## Ruddlesden-Popper Ba$_2$PbO$_4$
PET-MAD-S 1.6 (machine-learned potential) results
volume: 18 Å³/atom
observed: volume = 17.53 Å³/atom (diffraction)

## PbGe$_7$ [P3m1], under 1 GPa
PET-OMAD-S (machine-learned potential) results
volume: 24 Å³/atom

## Na$_2$Si$_2$O$_5$ [Ccc2], (001) in-plane biaxial strain of -0.5%
MACE-MPA-0 (machine-learned potential) results
volume: 14 Å³/atom
observed: unstrained Na2Si2O5 (P21/c): volume = 12.80 Å³/atom (diffraction)

## Sr$_5$CoSn$_3$O$_{12}$ [Cm]
PBE+U results
volume: 15 Å³/atom

## Ge$_2$Si$_9$C [P3m1], (0001) in-plane biaxial strain of +1.6%
PBE+D3 results
volume: 20 Å³/atom

## As3Se2S [P-3m1]
PET-OMat-S (machine-learned potential) results
remark: doubtful: it relaxed to a cell whose proportions differ from the given one's by over 8%
volume: 21 Å³/atom

## Mg$_5$ZnO$_6$ [Cmmm], under 5 GPa
DFT (PBEsol) results
volume: 9 Å³/atom

## CdMnSb$_2$ [P4/nmm]
DFT (PBEsol) results
volume: 22 Å³/atom